formula & symmetry & system & measured & method & result \\
\hline
AlH$_3$ (alane) & R$\bar{3}$c & - & optical gap 3.72 eV (powder, UV-vis diffuse reflectance absorption edge) & GW (G0W0 from PBE) & calculated direct band gap 4.730 eV \\
ordered Mg$_{0.5}$Zn$_{0.5}$Se & P3m1 & P3m1 order with 38% unlike pairs & - & DFT (LDA) & volume per atom 24 Å^3/atom \\
KNbO3 & Amm2 & +2% uniaxial strain along [100] & - & GW (G0W0 from LDA) & calculated band gap 3.5 eV \\
HfO$_2$ (hafnia) & P4$_2$/nmc & at 6 GPa & HfO2 (monoclinic, P21/c) at ambient pressure: smallest direct gap 5.61 eV (powder, 300 K, diffuse reflectance) & HSE06@PBE & calculated direct band gap 6.649 eV \\
La$_2$CdGe & Amm2 & on the lattice of La2CdSi & - & DFT-PBE & average nearest-neighbor distance 3.001 Å; ⟨d⟩ from the Ge site to its 2 NNs 2.805 Å \\
Zr3NbC4 & R-3m & +2% biaxial strain in the (0001) plane, other dimensions held & - & DFT (LDA) & electronic density of states near the Fermi level (within about 0.2 eV) 0.284 states/eV per atom \\
wurtzite CdS & P63mc & started as wurtzite & density 4.82 g/cm³ (greenockite, hexagonal), a = 4.135, c = 6.749 Å (wurtzite, from (10-10) surface unit mesh, LEED intensity analysis) & DFT-r2SCAN & mass density 4.709 g/cm³; average nearest-neighbor distance 2.547 Å; cell length a 4.168 Å; c 6.774 Å; shortest Cd–X distance (X any atom) 2.547 Å \\
Li3Pb & Fm-3m & - & volume 18.69 Å³/atom (diffraction) & PET-MAD-S 1.6 (machine-learned potential) & volume per atom 18 Å^3/atom \\
ordered Sn$_{0.5}$Si$_{0.5}$O$_2$ & F$\bar{4}$3m & - & - & DFT-PBEsol & polycrystalline Poisson's ratio ν (Hill average) 0.405; longitudinal wave speed c$_L$ in a polycrystal 7.306 km/s; v$_t$ (polycrystal) 2.921 km/s; Debye temperature (elastic) 349.4 K \\
GeBi2S2Te2 & I-4m2 & at 6 GPa & - & DFT (LDA) & volume per atom 26 Å^3/atom \\
ordered Mg$_{1.5}$Zn$_{1.5}$Ga$_2$N$_4$ & C2 & - & - & PBE0 & calculated band gap 3.0 eV \\
HfNbS4 & - & sheet, +1% biaxial strain in its plane & - & DFT-PBEsol & electronic density of states near the Fermi level (within about 0.2 eV) 0.436 states/eV per atom \\